corundum-type In2O3 in R-3c by DFT-PBEsol -> average volume per atom 12.8 Å^3/atom [expt.: volume = 12.61 Å³/atom (diffraction)]
Co2HfSi2 in I4/mmm, at a pressure of 6 GPa by DFT-PBEsol -> average volume per atom 12.6 Å^3/atom